DFT results

formula, symmetry, system, functional, remark, maximum atom-resolved spin moment [μ_B], measured
UKCsBr6, "F-43m, no. 216", -, HISS, -, 1.938, -
Cr2Se2ClI, "Pmm2, no. 25", (001) in-plane biaxial strain of +3%, r2SCAN, -, 3.199, -
VWS3Se, P3m1, -, HISS, -, 1.197, -
Cr2NbSe5S, "Cm, no. 8", +1% uniaxial deformation along [010], HSE06, -, 3.040, -
MnGe3Te4, "R-3m, no. 166", -, HSE06, -, 4.484, -
VBiCl6, "R-3, no. 148", -, r2SCAN, -, 1.860, -
AgRuF6, "P-31c, no. 163", at a pressure of 20 GPa, r2SCAN, -, 1.622, -
C16H24Cl4CuN2, "C2, no. 5", -, r2SCAN+D3(BJ), -, 0.564, -
RePbF6, "R-3m, no. 166", -, TM, -, 2.470, -
GaCrCu2O4, "P-3m1, no. 164", moments aligned in the same direction, HSE06, -, 2.895, -
Rh8Co, I4/mmm, at 6 GPa, PBEsol, doubtful, 1.385, -
MnLi5Na3O6, "Cmc2_1, no. 36", -, PBE+U, -, 2.970, -
distrontium iridium tetroxide, "P4/mmm, no. 123", (100) in-plane biaxial strain of -1%, HSE06, -, 1.758, "unstrained Sr2IrO4 (tetragonal layered perovskite, I41/acd): ordered moment = 0.36 μB (single crystal, for Ir, single-crystal neutron scattering)"
CrCs2F4, "I4/mmm, no. 139", -, LDA, not the ground state, 3.910, -
Fe2Te3O12, "P2_1/c, no. 14", -, r2SCAN+rVV10, not the ground state, 4.051, -
NiBa3O4, "R-3c, no. 167", -, SOGGA11-X, -, 1.573, -